According to MACE-MPA-0 (machine-learned potential), Au₃Ag₃Sn₂ [No. 187] has a G_VRH of 11.82 GPa, a Hill-averaged Young's modulus of 33.68 GPa, an elastic tensor component C11 of 85.94 GPa, an elastic tensor component C12 of 67.21 GPa, an elastic tensor component C13 of 67.79 GPa and an elastic tensor component C33 of 95.68 GPa.
At the PET-MAD-S 1.6 (machine-learned potential) level, ZrV₃Si₄ [No. 6] shows a G_VRH of 103.5 GPa and a Hill-averaged Young's modulus of 256.6 GPa.
At the PET-OMat-S (machine-learned potential) level, Al2PAs [R3m] shows a G_VRH of 42.65 GPa, a Hill-averaged Young's modulus of 107.3 GPa, an elastic tensor component C11 of 138.2 GPa, an elastic tensor component C12 of 45.31 GPa, an elastic tensor component C13 of 37.16 GPa and an elastic tensor component C33 of 147.5 GPa.
At the GFN1-xTB (tight binding) level, Al8P7Sb [Cm] shows a G_VRH of 34.99 GPa and a Hill-averaged Young's modulus of 90.02 GPa.
At the PET-OMat-S (machine-learned potential) level, rock-salt zirconium mononitride [No. 225] shows a G_VRH of 129.1 GPa, a Hill-averaged Young's modulus of 328.1 GPa, an elastic tensor component C11 of 485.1 GPa, an elastic tensor component C12 of 115.6 GPa, an elastic tensor component C44 of 101.2 GPa and a polycrystalline Poisson's ratio ν (Hill average) of 0.271. Measurements on it find a shear modulus of 160 GPa, a Young's modulus of 510 GPa (fcc), a C11 of 471 GPa (rock salt), a C12 of 88 GPa (rock salt), a C44 of 138 GPa (rock salt) and a Poisson's ratio of 0.22 (sound velocity).
According to PET-OMat-S+D3(BJ) (machine-learned potential), gallium(III) arsenide [No. 205] (at the lattice parameters of InAs) has a G_VRH of 28.48 GPa, a Hill-averaged Young's modulus of 57.91 GPa, an elastic tensor component C11 of 60.82 GPa, an elastic tensor component C12 of -0.46 GPa, an elastic tensor component C44 of 27.13 GPa and a polycrystalline Poisson's ratio ν (Hill average) of 0.017. As measured, unstrained GaAs (F-43m) has a Young's modulus of 117 GPa and a Poisson's ratio of 0.244 (isotropic average of measured elastic constants). As measured, unstrained GaAs (zincblende, F-43m) has a shear modulus of 48.8 GPa (isotropic polycrystal average).
According to DFT-PBEsol, aluminium arsenate [No. 82] has a G_VRH of 17.66 GPa, a Hill-averaged Young's modulus of 41.64 GPa, an elastic tensor component C11 of 55.02 GPa, an elastic tensor component C12 of -11.48 GPa and an elastic tensor component C13 of 16.68 GPa.
At the DFT (LDA) level, zinc-blende cadmium(II) sulfide shows a G_VRH of 18.74 GPa, a Hill-averaged Young's modulus of 51.56 GPa, an elastic tensor component C11 of 82.67 GPa, an elastic tensor component C12 of 62.12 GPa and an elastic tensor component C44 of 28.00 GPa. Experiment gives CdS (P63mc) a shear modulus of 15 GPa. Experiment gives CdS (hexagonal, P63mc) a Young's modulus of 42 GPa (polycrystal, 293 K).
According to DFT (LDA), 2H-tungsten diselenide has a G_VRH of 43.32 GPa, a Hill-averaged Young's modulus of 103.0 GPa, an elastic tensor component C11 of 212.2 GPa, an elastic tensor component C12 of 41.08 GPa and an elastic tensor component C13 of 12.54 GPa. Experiment gives WSe2 (P63/mmc) a Young's modulus of 258.6 GPa (monolayer).
At the PET-OMat-S+D3(BJ) (machine-learned potential) level, Hg3SeTe2 [P3m1] shows a G_VRH of 12.41 GPa, a Hill-averaged Young's modulus of 33.79 GPa, an elastic tensor component C11 of 62.05 GPa, an elastic tensor component C12 of 31.10 GPa, an elastic tensor component C13 of 28.12 GPa and an elastic tensor component C33 of 67.40 GPa.
At the SevenNet-0 (machine-learned potential) level, La2RuAlO6 [P4/mmm] shows a G_VRH of 56.57 GPa, a Hill-averaged Young's modulus of 154.6 GPa, an elastic tensor component C11 of 253.0 GPa, an elastic tensor component C12 of 164.2 GPa, an elastic tensor component C13 of 145.0 GPa and an elastic tensor component C33 of 319.3 GPa.
At the MACE-MPA-0 (machine-learned potential) level, BaAl₂SnO₆ [No. 123] shows a G_VRH of 36.83 GPa, a Hill-averaged Young's modulus of 102.8 GPa, an elastic tensor component C11 of 193.6 GPa, an elastic tensor component C12 of 177.7 GPa, an elastic tensor component C13 of 112.8 GPa and an elastic tensor component C33 of 280.1 GPa.
According to PET-OMat-S (machine-learned potential), Cs2KLiCl4 [P4mm] has a G_VRH of 3.84 GPa, a Hill-averaged Young's modulus of 10.35 GPa, an elastic tensor component C11 of 18.15 GPa, an elastic tensor component C12 of 14.28 GPa, an elastic tensor component C13 of 8.08 GPa and an elastic tensor component C33 of 11.22 GPa.
At the DFT (LDA) level, Rb₂Cs₂PI [No. 166] (remark: doubtful) shows a G_VRH of 3.61 GPa, a Hill-averaged Young's modulus of 9.70 GPa, an elastic tensor component C11 of 17.63 GPa, an elastic tensor component C12 of 10.73 GPa, an elastic tensor component C13 of 7.79 GPa and an elastic tensor component C33 of 10.78 GPa.
At the PET-OMAD-S (machine-learned potential) level, galena (PbS) [Fm-3m] shows a G_VRH of 25.23 GPa, a Hill-averaged Young's modulus of 65.36 GPa, an elastic tensor component C11 of 136.2 GPa, an elastic tensor component C12 of 11.69 GPa, an elastic tensor component C44 of 12.34 GPa and a polycrystalline Poisson's ratio ν (Hill average) of 0.295. In the lab, it shows a shear modulus of 31.9 GPa (galena, 298 K, isotropic average), a Young's modulus of 70.2 GPa (rock salt, ultrasonic sound velocity), a C11 of 127 GPa (galena, single crystal, 298 K), a C12 of 29.8 GPa (300 K), a C44 of 24.8 GPa (300 K) and a Poisson's ratio of 0.28 (rock salt, ultrasonic sound velocity).
At the PET-OMat-S (machine-learned potential) level, PbCdSeTe [No. 160] shows a G_VRH of 15.31 GPa, a Hill-averaged Young's modulus of 41.28 GPa, an elastic tensor component C11 of 67.45 GPa, an elastic tensor component C12 of 36.30 GPa, an elastic tensor component C13 of 34.91 GPa and an elastic tensor component C33 of 61.87 GPa.